## Ca<sub>2</sub>Pd<sub>3</sub>Au (R-3m)
MACE-MPA-0 (machine-learned potential) results
energy of formation: -0.74 eV per atom

## Cd<sub>2</sub>OTe (I-42d), +1.5% biaxial strain parallel to (001)
PBEsol results
density of states within about 0.2 eV of the Fermi level: 0.151 states/eV per atom
energy relative to the unstrained cell: 1.007 meV/atom
mean in-plane stress, positive in tension: 0.447 GPa

## Hf<sub>3</sub>S<sub>2</sub>Se<sub>3</sub>Te (P3m1)
rVV10 results
elastic constant C33: 42.83 GPa
elastic constant C44: 10.43 GPa
Poisson's ratio (Hill average): 0.239

## rutile ruthenia, +2% biaxial strain parallel to (110)
optB88-vdW results
computed band gap: 0.00 eV
lab value: unstrained RuO2 (P42/mnm): band gap 0 eV (a metal, no gap)

## LiInSi<sub>2</sub>O<sub>6</sub> (C222)
PBEsol results
elastic Debye temperature: 367.6 K

## ordered Mg<sub>0.5</sub>Zn<sub>0.5</sub>O (P4/mmm)
HSE06 results
computed smallest direct gap: 4.673 eV
lab value: Mg0.5Zn0.5O (alloy, P63mc): band gap 4.5 eV (film)

## GaP (gallium monophosphide) (P4<sub>2</sub>/mnm)
HSE06 results
remark: doubtful: it includes the strain energy of another functional's geometry
energy relative to the zinc blende structure: 84.79 meV/atom

## YNbO<sub>4</sub> (yttrium orthoniobate) (P2<sub>1</sub>/c)
AM05 results
remark: doubtful
mean electron mass: 0.66 electron masses

## RbAg2CuS2 (I4/mmm), on the lattice of RbNa2CuS2
PBEsol results
lowest optical phonon at the zone centre (negative if imaginary): -39.00 cm⁻¹

## Bi<sub>3</sub>SbGe<sub>2</sub>O<sub>10</sub> (P1)
r2SCAN results
mean distance from Sb to its 6 nearest neighbours: 2.374 Å

## AlAgZn (P-6m2), lattice fixed to that of MgAgZn
PBEsol results
lowest optical phonon at the zone centre (negative if imaginary): -28.83 cm⁻¹

## SnSi3 (P-4m2)
MS0 results
volume: 23.4 Å³ per atom

## BaSrNi<sub>2</sub>Si<sub>2</sub> (P4mm)
vdW-DF3-opt2 results
density of states within about 0.2 eV of the Fermi level: 0.669 states/eV per atom

## LaCuSnS<sub>3</sub> (P2<sub>1</sub>/m), +2% biaxial strain in (001), no Poisson relaxation
r2SCANh results
computed band gap: 2.04 eV

## ZrTi3Si4 (Cm), -1% uniaxial strain along [100]
MACE-MPA-0 (machine-learned potential) results
remark: without LO-TO splitting
top optical phonon: 420 cm⁻¹

## InBiS<sub>2</sub> (C2/m), 4 GPa
PBEsol results
density of states within about 0.4 eV of the Fermi level: 0.127 states/eV per atom
highest zone-centre vibration of the computed cell: 348.4 cm⁻¹

## MgAgCl<sub>3</sub> (R-3), +1.5% biaxial strain parallel to (0001)
r2SCAN results
lowest optical phonon at the zone centre (negative if imaginary): 34.34 cm⁻¹
mean electronic relative permittivity: 3.250
long-wavelength refractive index (mean over directions): 1.803
birefringence (extraordinary less ordinary index): -0.022

## GaAl<sub>3</sub>P<sub>3</sub>Sb (Cm)
LDA results
computed smallest direct gap: 0.209 eV

## CsLi<sub>2</sub>Sb (Fm-3m)
AK13 results
hole mass (harmonic mean over directions): 0.390 m_e

## MoIr<sub>3</sub> (P6<sub>3</sub>/mmc), +0.75% biaxial strain parallel to (0001)
LDA results
density of states within about 0.2 eV of the Fermi level: 0.566 states/eV per atom

## LiCuGa<sub>2</sub>Se<sub>4</sub> (I-42m), under uniaxial strain of +0.5% in the [100] direction
PBEsol results
lowest optical phonon at the zone centre (negative if imaginary): 66.22 cm⁻¹

## AgSbSn (I4mm)
HSE06 results
remark: doubtful: it relaxed to a cell whose proportions differ from the given one's by over 8%
density of states within about 0.2 eV of the Fermi level: 0.323 states/eV per atom
mean Fermi velocity: 10.72 10⁵ m/s

## Sc6SiGeC2 (Fm-3m), -0.8% biaxial strain in the (001) plane
HSE06 results
volume: 17.0 Å³ per atom

## Cd<sub>4</sub>HgSe<sub>2</sub>Te<sub>3</sub> (Imm2)
PET-OMat-S (machine-learned potential) results
remark: without LO-TO splitting
top optical phonon: 164 cm⁻¹